Computed values

Compound  Symmetry  System  measured  Functional  Remark  Result
Ag6Au7  No. 166  (10-11) surface plane, film thickness 9.3 Å  -  hybrid DFT (HSE06)  doubtful: it includes the strain energy of another functional's geometry  surface energy σ 0.76 J/m2
Al5Co4V  No. 123  (110) surface plane, film thickness 5.9 Å  -  r2SCAN+rVV10  doubtful  computed electronic band gap 0.00 eV
Pt5Ru  No. 123  (110) surface plane, film thickness 7.7 Å  -  r2SCAN+D3(BJ)  -  density of electronic states g(E) within roughly 0.2 eV on either side of the Fermi level 1.306 states/eV per atom
Sn3Au2Pd  No. 167  -  -  SevenNet-l3i5 (machine-learned potential)  -  elastic modulus C44 19.61 GPa; ν (Hill average) 0.395
ordered Ga0.6Al0.4Sb  No. 5  -  Ga0.6Al0.4Sb (alloy, F-43m): band gap 1.16 eV (300 K, cast ingot, p-type 8.6e17 to 2.8e18 cm-3, optical)  hybrid DFT (HSE06)  -  computed electronic band gap 1.35 eV
Al2AuZr2  No. 127  silver at the gold position, 1 out of 8  -  DFT (r2SCAN)  -  density of electronic states g(E) within roughly 0.4 eV on either side of the Fermi level 0.391 states/eV per atom
NiCuS4  -  sheet  -  DFT (r2SCAN)  -  work function Φ 5.10 eV
NiVLaP2  No. 119  (100) surface plane, film thickness 7.6 Å  -  hybrid DFT (HSE06)  -  total magnetic moment per atom 0.40 μ_B/atom
Rh4MoZr5  No. 123  (110) surface plane, film thickness 4.7 Å  -  DFT (r2SCAN)  -  surface energy σ 1.69 J/m2
CuH6N2Br  C2/c  -  -  r2SCAN+D3(BJ)  -  computed largest gap near EF 2.412 eV; computed HOMO-LUMO gap 2.412 eV
AgAlO2  Pna21  (100) surface, 13.4 Å film  -  DFT-PBEsol  -  VBM depth below vacuum 5.43 eV
In5Ti2  No. 127  -  band gap 0 eV (metallic, no gap)  DFT-PBEsol  -  computed electronic band gap 0.00 eV
Ni3InSnS2  R-3m  Ge substituting for In, 1 in 4  -  DFT (r2SCAN)  -  density of electronic states g(E) within roughly 0.4 eV on either side of the Fermi level 0.469 states/eV per atom
NpAsSe  No. 129  neutral arsenic vacancy defect, calculated in a cell of 24 atoms  -  hybrid DFT (HSE06)  doubtful  cell spin magnetic moment 30.6 μ_B
PtPd2Cu  Cmcm  (010) surface, 7.7 Å film  -  HSE12s  -  work function Φ 5.17 eV
Sc5C  R-3m  (11-20) surface, 4.9 Å film  -  hybrid DFT (HSE06)  -  density of electronic states g(E) within roughly 0.2 eV on either side of the Fermi level 0.814 states/eV per atom
ordered Hf0.2Zr0.8Se2  No. 12  neutral selenium vacancy defect (site 3 of 5), 30-atom cell, μi = μi(pure element)  -  r2SCAN+D3(BJ)-ATM  -  E_f 3.53 eV
CuMgBaAs2  No. 119  neutral copper vacancy defect, 25-atom cell, μi = μi(pure element)  -  DFT (LDA)  doubtful: it includes the strain energy of another functional's geometry  E_f 0.93 eV
Y4C2Te  R-3m  -  -  PET-MAD-S 1.6 (machine-learned potential)  -  GH 37.34 GPa; Young's modulus (Voigt–Reuss–Hill average) 93.16 GPa; elastic modulus C11 127.1 GPa; elastic modulus C12 23.72 GPa; elastic modulus C13 29.33 GPa; elastic modulus C33 135.3 GPa
stannite SnCdCu2Se4  No. 121  aluminum at the tin position, 1 out of 4  -  DFT (r2SCAN)  -  ΔE_sub -1.32 eV
Au3Rh2NiAg6  No. 65  -  -  PET-OMat-S (machine-learned potential)  -  atomic volume 16.6 Å³ per atom
Ga2Zn7Sc3  No. 12  -  -  DFT-PBEsol  -  computed electronic band gap 0.00 eV
Cd3S2Te  Imm2  (100) surface, 4.3 Å film  -  PBEsol+D3(BJ)  -  VBM depth below vacuum 5.80 eV
Ga2NiRuCa  No. 119  (100) surface plane, film thickness 8.3 Å  -  DFT (LDA)  -  work function Φ 4.16 eV